First-principles data

YP3O9 [Cc, No. 9] was studied in r2SCAN, where its rms vibrational amplitude of Y in the a direction at 298 K equals 0.082 Å, its root mean square displacement (RMSD) of Y along the crystallographic b axis at 298 K equals 0.090 Å, its rms displacement of Y along c at 298 K equals 0.088 Å, its rms vibrational amplitude of P in the a direction at 298 K equals 0.090 Å, its root mean square displacement (RMSD) of P along the crystallographic b axis at 298 K equals 0.091 Å and its rms displacement of P along c at 298 K equals 0.091 Å. Within r²SCAN with HSE06 band edges, a Nb dopant on a Hf site (NbHf) in Bi6HfO8(PO4)2 [C2, No. 5] (remark: further charges may be stable) is found to have an ε(+/0) − E_v of 3.49 eV, an E_c − ε(+/0) of 0.63 eV, an ε(0/3-) − E_v of 3.99 eV and an E_c − ε(0/3-) of 0.12 eV. Within r²SCAN+rVV10 with HSE06 band edges, La on Ba's site in Ba2OSe [Pmn21] (site 2a at 0 0.07 0, in the growth that favours it most) (remark: further charges may be stable) is found to have an energy of formation for net charge +1 with the electron chemical potential at the VBM of -2.05 eV and an energy of formation for net charge 0 with the electron chemical potential at the VBM of 0.83 eV. Mo [Im-3m, No. 229] was studied in PBE0, where its average volume per atom equals 15 Å3/atom. Experimentally, Mo (Im-3m) has a volume of 15.57 Å³/atom (diffraction). Within r²SCAN+U+rVV10 shifted to the HSE06 gap, LiFe2Br8 [P-1, No. 2] is found to have a long-wavelength refractive index of 2.20, a high-frequency relative permittivity of 4.88, a RI at 589 nm of 2.14, an optical birefringence (λ → ∞) of 0.487, a refractive-index anisotropy at 589 nm of 0.528 and an optical absorption edge at 1 μm⁻¹ (direct transitions only) of 1.36 eV. Within r²SCAN+SOC, MnCo3Ga2 [P-3m1] is found to have a μ_orb of Mn (spins ∥ c) of 0.015 Bohr magnetons and a Mn orbital moment for magnetization along the a axis of 0.018 Bohr magnetons. Within HSE06, Mg vacancy in MgZn3O4 [Pmn21] is found to have an ε(2+/+) − E_v of 0.69 eV and an E_c − ε(2+/+) of 2.52 eV. Within r²SCAN+U shifted to the HSE06 gap, RbMn3O8 [C2/m, No. 12] is found to have an optical absorption coefficient for vertical transitions at a wavelength of 589 nm of 16 per μm. Within r²SCAN+U, FeNbF6 [P-1, No. 2] is found to have a Fe RMS displacement per axis at 298 K of 0.108 Å, a Nb RMS displacement per axis at 298 K of 0.099 Å and a F RMS displacement per axis at 298 K of 0.144 Å. LaYIr [C2/m, No. 12] was studied in r2SCAN, where its electric field gradient V_zz at Ir equals 32.0 ×10²¹ V/m², its Ir quadrupolar asymmetry parameter η_Q equals 0.06, its Ir quadrupolar coupling magnitude equals 632 MHz and its frequency of the uppermost Ir NQR line equals 316 MHz. Within HSE06+SOC, n-type carriers in corundum-type Mg4Ta2O9 is found to have a Seebeck coefficient at 300 K and a carrier concentration of 1e+21 cm⁻³ of -47 μV K⁻¹. Positive charge carriers (holes) in Ba2AuInO4 [P4/mmm, No. 123] was studied in HSE06+SOC, where its peak relaxation-time-normalized power factor at 300 K equals 6.3 ×10¹⁰ W/(m K² s). Within r2SCAN, CsMn(CN)3 [Fm-3m, No. 225] is found to have a Fermi-level DOS projected onto Mn 3d orbitals (per eV per Mn atom) of 1.27, a Fermi-level DOS projected onto C 2p orbitals (per eV per C atom) of 0.063 and a Fermi-level DOS projected onto N 2p orbitals (per eV per N atom) of 0.031. Within r2SCAN, the 193Ir Mössbauer spectrum of BaCoIrP2 [I-4m2] is found to have a quadrupole splitting (QS) at the Ir site of 0.67 mm/s, an electric field gradient V_zz at Ir of 4.36 ×10²¹ V/m² and an Ir quadrupolar asymmetry parameter η_Q of 0.00. Within r²SCAN+U, CaZnFe(AsO4)2(O2) [P-1] is found to have a magnetization M of 0.0 μ_B/atom. Ba8SrAu6 [R-3, No. 148] was studied in r²SCAN+rVV10, where its Au quadrupolar coupling magnitude equals 61.8 MHz and its frequency of the uppermost Au NQR line equals 31.1 MHz.